Computed values

DFT (r2SCAN) predicts that 1T-palladium ditelluride has a ΔE_f of -0.34 eV/atom. In experiments on it, the formation enthalpy is -75.75 kJ/mol (298.15 K, solution calorimetry).
HSE06+D3 predicts that α-SrSiO3 (space group C2/c) has a lattice constant a of 12.205 Å, a unit cell dimension b of 7.073 Å, a lattice parameter c of 10.830 Å and an angle between the a and c axes of 111.48 degrees. In the lab, it shows a = 12.305, b = 7.129, c = 10.861 Å (single crystal, single-crystal diffraction, on the paper's own axes).
DFT (PBE) predicts that As2 K3 S8 Sm1 (space group C2/c, #15) (remark: 4f levels left out) has a theoretical smallest valence-to-conduction band separation at the same k-point of 1.83 eV. In experiments on it, the band gap is 2.2 eV (UV/vis/NIR spectroscopy).
r2SCAN0 predicts that La1 Ni1 O2 (space group P4/mmm, #123) has a ΔE_f of -2.70 eV/atom.
r2SCAN+D4 gives fluorite thoria an elastic modulus C33 of 375 GPa, an elastic modulus C44 of 77.7 GPa and an elastic modulus C66 of 77.7 GPa. When it is measured, the C44 is 79.7 GPa (fluorite, single crystal, 300 K, ultrasonic pulse-echo).
hybrid DFT (HSE06) predicts that Fe1 La4 Sb2 Se10 (space group Pbcm, #57) has a ΔE_f of -1.50 eV/atom.
AM05 predicts that cubic boron nitride has a B_0 of 385 GPa. Experiment gives it a bulk modulus of 370 GPa (cubic).
optB86b-vdW predicts that cubic MnV₂O₄ has a lattice constant a of 8.405 Å. In the lab, MnV2O4 (Fd-3m) shows a = 8.522 Å (cubic spinel, 298 K).
DFT (r2SCAN) gives Ti2GaN (space group P63/mmc) an aggregate shear modulus of 120 GPa, an isotropic modulus of elasticity E of 292 GPa, a ν_iso of 0.216, an elastic modulus C11 of 326 GPa, an elastic modulus C12 of 81.9 GPa and an elastic modulus C13 of 106 GPa.
r2SCAN0 predicts that c-silicon has an elastic modulus C33 of 178 GPa, an elastic modulus C44 of 85.9 GPa and an elastic modulus C66 of 85.9 GPa. Experimentally, it has a C33 of 165.7 GPa (single crystal, literature standard; sample axes, axes 1 and 2 not cube axes) and a C44 of 79.6 GPa (cubic, single crystal, 298 K).
PBE0 gives nickel (space group Fm3̄m, #225) a magnetic moment per atom of 0.93 μB per atom. Experiment gives it a saturation moment per atom of 0.616 μB (extrapolated to 0 K).
r2SCAN+U gives Mn2 Mo3 O8 (space group P6₃mc, #186) a lattice constant a of 5.799 Å and a lattice parameter c of 10.303 Å. In experiments on it, a = 5.8, c = 10.242 Å (single crystal, single-crystal X-ray diffraction).